Calculations on PtBa3O4 (I4/mmm, #139) with HSE06 (remark: without LO-TO splitting) yield a top zone-centre optical mode of 640 1/cm.

With optB88-vdW, we obtain for CuIrBa2 (R3m, #160) (at 2 GPa) (remark: without LO-TO splitting) a top zone-centre optical mode of 194 1/cm.

Calculations on SnNbZr (I4/mmm, #139) (+2% biaxial strain in the (110) plane) with r2SCAN (remark: without LO-TO splitting) yield a top zone-centre optical mode of 230 1/cm.

Calculations on SO2 (P1, #1) (at 2 GPa) with HSE06+D3 (remark: without LO-TO splitting) yield a top zone-centre optical mode of 1336 1/cm. Experimentally, SO2 (Aea2) at ambient pressure has a highest zone-centre phonon of 1322 cm⁻¹ (infrared absorption).